When In3AlN3As [Cm] (with the lattice vectors of Ga3AlN3As) is calculated with AM05, the density of electronic states g(E) within roughly 0.2 eV on either side of the Fermi level is 0.092 states/eV per atom.
When W [P6/mmm] is calculated with HSE06, the density of electronic states g(E) within roughly 0.2 eV on either side of the Fermi level is 1.099 states/eV per atom and the average vF is 4.006 10⁵ m/s.
When Ta6AgPd3 [Amm2] is calculated with r2SCAN (remark: doubtful), the density of electronic states g(E) within roughly 0.2 eV on either side of the Fermi level is 0.590 states/eV per atom.
When Mn2CoSn [F-43m] (-1.2% uniaxial strain along [111]) is calculated with revTPSS, the density of electronic states g(E) within roughly 0.2 eV on either side of the Fermi level is 1.060 states/eV per atom, the average vF is 2.453 10⁵ m/s, the near-EF spin polarization is -57.31 % and the highest spin magnetic moment among all atomic sites is 3.388 Bohr magnetons.
We ran r2SCAN on ScNiC2 [Amm2] (with the lattice vectors of LaNiC2) and found that its density of electronic states g(E) within roughly 0.2 eV on either side of the Fermi level is 0.367 states/eV per atom and its average vF is 3.399 10⁵ m/s.
When Ni2AuSn2 [P3m1] (at 9 GPa) is calculated with mBEEF, the density of electronic states g(E) within roughly 0.2 eV on either side of the Fermi level is 0.357 states/eV per atom.
When MgTiRu2 [P4/mmm] (on the lattice of MgVRu2) is calculated with r2SCAN, the density of electronic states g(E) within roughly 0.2 eV on either side of the Fermi level is 0.864 states/eV per atom, the average vF is 4.222 10⁵ m/s, the ħω_p (directional average) is 6.380 eV, the in-plane Drude plasma frequency is 6.493 eV, the ħω_p,c is 6.148 eV and the direction-averaged ρλ is 6.898 10⁻¹⁶ Ω m².
When Nb4C3 [I4/mmm] (with the lattice vectors of W4C3) is calculated with MS1, the density of electronic states g(E) within roughly 0.2 eV on either side of the Fermi level is 0.378 states/eV per atom.
We ran PBEsol on Ni3In [Pm-3m] (uniaxial strain ∥ [110]: -1%) and found that its density of electronic states g(E) within roughly 0.2 eV on either side of the Fermi level is 1.034 states/eV per atom, its average vF is 2.310 10⁵ m/s, its near-EF spin polarization is -45.85 %, its highest spin magnetic moment among all atomic sites is 0.250 Bohr magnetons, its E_strain is 0.825 meV per atom and its uniaxial stress (tension positive) is -2.105 GPa.
We ran LDA on BaMnGe [P4/nmm] (biaxially strained by -1% in the (100) plane) and found that its density of electronic states g(E) within roughly 0.2 eV on either side of the Fermi level is 1.162 states/eV per atom, its near-EF spin polarization is -39.74 % and its highest spin magnetic moment among all atomic sites is 3.136 Bohr magnetons. Experiment gives unstrained BaMnGe (P4/nmm) an ordered moment of 3.7 μB (for Mn, by neutron diffraction).
We ran PBEsol+SOC on YZrLi2 [Fm-3m] (on the lattice of YZrZn2) and found that its density of electronic states g(E) within roughly 0.2 eV on either side of the Fermi level is 1.332 states/eV per atom.
When TaNbSi2C4 [P3m1] (biaxially strained by -1.5% in the (10-10) plane) is calculated with HSE06, the density of electronic states g(E) within roughly 0.2 eV on either side of the Fermi level is 0.282 states/eV per atom, the E_strain is 7.836 meV per atom and the average in-plane normal stress (+ tensile, − compressive) is -7.103 GPa.